Simulation summary

Formula; Symmetry; System; Theory; Remark; Largest atomic spin magnetic moment [μB]; lab value
Al4CO4; Cmc21; Nb substituting for Al (site 3 of 3), 12.5% Nb; TM; doubtful: differences from other cells or methods may come from unequal k-meshes, smearings or other settings; 1.222; -
MgV2O4; I41/amd; -; HSE06 hybrid DFT; -; 1.804; ordered moment = 0.7 μB (for V, neutron diffraction)
Sr₄MoAlO₈; Cmmm; neutral Mo interstitial (Moᵢ), 28-atom cell; BEEF-vdW; doubtful: differences from other cells or methods may come from unequal k-meshes, smearings or other settings; 2.840; -
Sc2VAlO6; R3; -; PBEsol+U; -; 1.478; -
Ni₅O₈; C2/m; neutral Ni-site vacancy (VNi) (site 3 of 3), 26-atom cell; r2SCAN meta-GGA; not the ground state; 1.458; -
MnPtS4; P2/m; -; LDA (VWN)+U; -; 3.636; -
TiVO₄; -; (110)-oriented film, about 14 Å thick ({112} on the underlying tetragonal axes), with S for the outermost O; HSE06 hybrid DFT; -; 1.092; -
MnAlSi(010) surface; Pnma; 9.1 Å film; r2SCAN meta-GGA; doubtful; 3.320; -